DFT results

r²SCAN predicts that TaMo<sub>2</sub>N<sub>3</sub> (space group P-62m) has a mean atomic volume of 10.3 Å³/atom.

LDA gives TiCu2Al (space group Fm-3m) a mean atomic volume of 12.8 Å³/atom. In experiments on it, the volume is 13.66 Å³/atom (diffraction).

r²SCAN predicts that Nb<sub>2</sub>HfC (space group P6<sub>3</sub>/mmc) has a mean atomic volume of 16.2 Å³/atom.

PBEsol predicts that zinc-blende AlP (space group F-43m) ((001) plane strained biaxially by -1%) has a mean atomic volume of 20.3 Å³/atom.

rigid-ion Morse (force field) predicts that ordered Mg<sub>0.75</sub>Zn<sub>0.25</sub>O (space group Pm-3m) ((001) plane strained biaxially by -1%) has a mean atomic volume of 9.3 Å³/atom.

SCAN predicts that GaAu (space group P4/nmm) has a mean atomic volume of 17.0 Å³/atom. Experiment gives GaAu (Pnma) a volume of 17.14 Å³/atom (diffraction).

PBEsol gives cubic CaAuBi a mean atomic volume of 26.8 Å³/atom. Measurements on CaAuBi (F-43m) find a volume of 26.80 Å³/atom (diffraction).

r²SCAN gives AuGa<sub>2</sub> (space group Fm-3m) (uniaxial strain ε = +2.4% along [001]) a mean atomic volume of 18.9 Å³/atom. Experimentally, unstrained AuGa2 (Fm-3m) has a volume of 18.57 Å³/atom (diffraction).

PET-OMAD-S (machine-learned potential) gives antifluorite K<sub>2</sub>Te a mean atomic volume of 44.2 Å³/atom. Experiment gives it a volume of 45.15 Å³/atom (diffraction).

r²SCAN predicts that delta-TiN (at 7.5 GPa) has a mean atomic volume of 9.3 Å³/atom. In the lab, TiN (Fm-3m) at ambient pressure shows a volume of 9.51 Å³/atom (diffraction).

rigid-ion Morse (force field) gives ilmenite-type MgGeO<sub>3</sub> (at 8 GPa) a mean atomic volume of 9.5 Å³/atom. In the lab, MgGeO3 (R-3) at ambient pressure shows a volume of 9.67 Å³/atom (diffraction).

GFN1-xTB (tight binding) predicts that Ge<sub>2</sub>SiC (space group P-4m2) (uniaxial strain ε = -2% along [001]) has a mean atomic volume of 17.8 Å³/atom.

PET-OMat-S (machine-learned potential) gives MgZnO2 (space group P4/mmm) a mean atomic volume of 9.9 Å³/atom.

PBE predicts that AlWCN (space group P3m1) has a mean atomic volume of 12.0 Å³/atom.

PBEsol predicts that SnCdTe<sub>2</sub> (space group P-4m2) has a mean atomic volume of 39.3 Å³/atom.

GFN1-xTB (tight binding) predicts that ordered In<sub>0.5</sub>Ga<sub>0.5</sub>N (space group R-3m) (uniaxial strain ε = +1% along [0001]) has a mean atomic volume of 12.6 Å³/atom.

PBEsol gives TaW2Mo (space group Pmmm) a mean atomic volume of 16.0 Å³/atom.

PET-OMat-S (machine-learned potential) gives Zr<sub>2</sub>CN (space group P4/nmm) (periodic 2/2 multilayer) a mean atomic volume of 12.6 Å³/atom.

PET-OMat-S (machine-learned potential) gives CuPt (space group P-6m2) a mean atomic volume of 14.0 Å³/atom.

PET-OMat-S (machine-learned potential) gives AlB2-type ScB2 (space group P6/mmm) a mean atomic volume of 10.1 Å³/atom. Measurements on it find a volume of 10.08 Å³/atom (diffraction).

LDA gives defect chalcopyrite ZnAl<sub>2</sub>Se<sub>4</sub> a mean atomic volume of 22.7 Å³/atom. As measured, it has a volume of 23.58 Å³/atom (diffraction).

EAM (force field) gives B2 NiAl a mean atomic volume of 13.3 Å³/atom. When it is measured, the volume is 11.96 Å³/atom (diffraction).

SevenNet-0 (machine-learned potential) gives ScAl<sub>2</sub>N<sub>3</sub> (space group I-4m2) (uniaxial strain ε = -1% along [110]) a mean atomic volume of 11.9 Å³/atom.

WC predicts that vacancy-ordered double perovskite Rb<sub>2</sub>TeBr<sub>6</sub> has a mean atomic volume of 34.4 Å³/atom.